Calculated properties

compound & symmetry & case & functional & remark & top optical phonon [cm-1] & experiment \\
\hline
fluorite CdF2 & Fm-3m & - & DFT-PBE & without LO-TO splitting & 286 & highest zone-centre phonon 315 cm⁻¹ (300 K, Raman scattering) \\
zinc-blende GaSb & F-43m & +3% uniaxial strain along [111], other dimensions held & PET-OMAD-S (machine-learned potential) & without LO-TO splitting & 208 & GaSb (F-43m): highest zone-centre phonon 226 cm⁻¹ (by Raman scattering, on a bulk sample) \\